Calculated properties

* Ge<sub>2</sub>BiSb<sub>3</sub>Te<sub>8</sub> [Pm]: MACE-MPA-0 (machine-learned potential) volume per atom 31 Å³/atom
* RbSbRu<sub>2</sub>O<sub>6</sub> [P4/mmm]: PBE volume per atom 12 Å³/atom
* PbSnSeTe [P4/mmm]: r2SCAN volume per atom 31 Å³/atom
* GeBiGaTe<sub>4</sub> [R3m]: rev-vdW-DF2 volume per atom 30 Å³/atom
* GaAl<sub>3</sub>N<sub>4</sub> [Pm]: MACE-MPA-0 (machine-learned potential) volume per atom 11 Å³/atom
* cubic gallium(III) arsenide: LAK volume per atom 24 Å³/atom; vs experimental value: volume 22.59 Å³/atom (diffraction)
* GaVCSn [P3m1]: PET-OMat-S (machine-learned potential) volume per atom 17 Å³/atom
* MgCdSSe [R3m], +1.2% axial strain in the [0001] direction: PET-OMat-S (machine-learned potential) volume per atom 27 Å³/atom
* gamma-HFeO<sub>2</sub> [Cmcm], under an applied pressure of 10 GPa: PBEsol (remark: not the ground state; doubtful: it relaxed to a cell whose proportions differ from the given one's by over 8%) volume per atom 7 Å³/atom; vs experimental value: HFeO2 (Cmcm) at ambient pressure: volume 9.26 Å³/atom (diffraction)
* Hg<sub>2</sub>TeS [Imma]: PET-MAD-S 1.6 (machine-learned potential) volume per atom 39 Å³/atom
* CuSnO3 [R-3]: SevenNet-0 (machine-learned potential) volume per atom 12 Å³/atom
* ReRu [P3m1]: PET-OMat-S (machine-learned potential) volume per atom 14 Å³/atom